{"formula": "orthorhombic Cd₂MgSSe₂", "sg": "#36", "xc": "r²SCAN, for one domain at 0 K", "size of the longitudinal piezoelectric coefficient d along c [pC/N]": 7.9}
{"formula": "orthorhombic HoO₃Sc", "sg": "#62", "xc": "BSE on r²SCAN", "linear dichroism of the O K edge [Mb]": 1.18, "depth of the O K edge's first peak under the conduction band by the Bethe-Salpeter equation [eV]": 1.2}
{"formula": "tetragonal F₆ORa₄", "sg": "#137", "xc": "a fit to the RPA's screening (on r²SCAN's bands)", "inverse range of the screening [Å⁻¹]": 1.31}
{"formula": "orthorhombic CHf₃Si", "sg": "#63", "xc": "r²SCAN, from the Fermi surface", "mean plasma frequency [eV]": 4.04}
{"formula": "hexagonal La₂Mg₆Sn₃", "sg": "#189", "xc": "DFT (r2SCAN)", "density [g/cm³]": 4.45, "energy above competing phases [meV/atom]": 25, "cohesive energy [eV/atom]": 2.99, "states at Fermi level [per eV per atom]": 0.17}
{"formula": "cubic Ag₃AsO₄", "sg": "#218", "expt.": "band gap = 1.6 eV (powder)", "xc": "hybrid DFT (HSE06)", "calculated band gap [eV]": 1.25}
{"formula": "hexagonal Al₃CHf₅", "sg": "#193", "xc": "DFT (r2SCAN)", "shear modulus [GPa]": 83, "Young's modulus [GPa]": 204}
{"formula": "tetragonal Pd₂Zn", "sg": "#139", "xc": "linear response in r²SCAN", "electron-phonon coupling λ in r2SCAN, with any correction for spin-orbit coupling": 0.12}
{"formula": "Ag7Zr6F31", "sg": "R-3", "xc": "PBE0", "magnetic moment [μB per atom]": 0.00}
{"formula": "monoclinic Ca₈N₅", "sg": "#12", "case": "(111) facet", "xc": "DFT (r2SCAN)", "work function [eV]": 2.28}
{"formula": "LaRhS3", "sg": "Pnma", "xc": "DD-RSH-CAM with spin-orbit coupling", "calculated excess of the least direct gap over the band gap by DD-RSH-CAM [eV]": 0.00}
{"formula": "orthorhombic PVZr", "sg": "#62", "xc": "DFT (r2SCAN)", "phonon-limited resistivity at 300 K along the best direction in r2SCAN, with any correction for spin-orbit coupling [μΩ cm]": 39.94}
{"formula": "triclinic O₃₂VZr₁₅", "sg": "#1", "xc": "r²SCAN+U", "calculated band gap with spin-orbit coupling [eV]": 1.68}
{"formula": "orthorhombic O₄SnSr₂", "sg": "#64", "case": "(010) facet", "xc": "r²SCAN+rVV10", "ionization energy [eV]": 4.38}
{"formula": "monoclinic BiGd₃O₃", "sg": "#12", "case": "(100) facet", "xc": "DFT (r2SCAN)", "surface energy [J/m²]": 0.72}
{"formula": "chalcopyrite AgAlSe2", "sg": "I-42d", "expt.": "density = 5.07 g/cm³ (chalcopyrite, X-ray)", "xc": "DFT (r2SCAN)", "density [g/cm³]": 4.95, "energy above competing phases [meV/atom]": -50, "cohesive energy [eV/atom]": 3.62}
{"formula": "LaSc4Ag5", "sg": "P4/mmm", "xc": "DFT (r2SCAN)", "magnetic moment [μB per atom]": 0.00}
{"formula": "tetragonal CdS₄Zn₃", "sg": "#121", "xc": "DFT (r2SCAN)", "density [g/cm³]": 4.34, "energy above competing phases [meV/atom]": 11, "cohesive energy [eV/atom]": 3.09}
{"formula": "orthorhombic BaO₄Y₂", "sg": "#62", "case": "temperature: 300", "expt.": "thermal conductivity = 3.9 W/(m K) (polycrystal, 88% dense, 298 K, laser flash with Neumann-Kopp heat capacity)", "xc": "hybrid DFT (HSE06)", "lattice thermal conductivity along c at 300 K by the Boltzmann equation in HSE06 [W/(m K)]": 3.09}
{"formula": "Cd3Se2S", "sg": "Cc", "xc": "Boltzmann equation in r²SCAN+rVV10", "ratio of the best direction's lattice thermal conductivity to the worst's at 300 K by the Boltzmann equation in r2SCAN": 1.20, "lattice thermal conductivity in its worst direction at 300 K by the Boltzmann equation in r2SCAN [W/(m K)]": 4.40, "mean width of the phonons, as a share of their frequency, at 300 K by the Boltzmann equation in r2SCAN [%]": 2.29, "mean lattice thermal conductivity at 300 K by the Boltzmann equation in r2SCAN [W/(m K)]": 4.91}
{"formula": "orthorhombic GeN₄SiZn₂", "sg": "#31", "xc": "DFT (r2SCAN)", "magnetic moment [μB per atom]": 0.00}
{"formula": "orthorhombic BaO₆Ta₂", "sg": "#55", "xc": "Boltzmann equation in r²SCAN", "share of the lattice thermal conductivity that is tunnelling between modes at 300 K by the Boltzmann equation in r2SCAN [%]": 10.74, "ratio of the best direction's lattice thermal conductivity to the worst's at 300 K by the Boltzmann equation in r2SCAN": 3.66, "lattice thermal conductivity in its worst direction at 300 K by the Boltzmann equation in r2SCAN [W/(m K)]": 2.39, "mean width of the phonons, as a share of their frequency, at 300 K by the Boltzmann equation in r2SCAN [%]": 2.92, "mean lattice thermal conductivity at 300 K by the Boltzmann equation in r2SCAN [W/(m K)]": 4.57, "mean lattice thermal conductivity in r2SCAN at 300 K in grains of 20 nm [W/(m K)]": 3.08}
{"formula": "cubic B₃Co₁₀Fe", "sg": "#225", "case": "(100) facet", "xc": "DFT (r2SCAN)", "surface energy [J/m²]": 2.72}
{"formula": "tetragonal AsInNi₅", "sg": "#123", "xc": "DFT (r2SCAN)", "density [g/cm³]": 8.96, "energy above competing phases [meV/atom]": 2, "cohesive energy [eV/atom]": 4.25, "states at Fermi level [per eV per atom]": 0.18}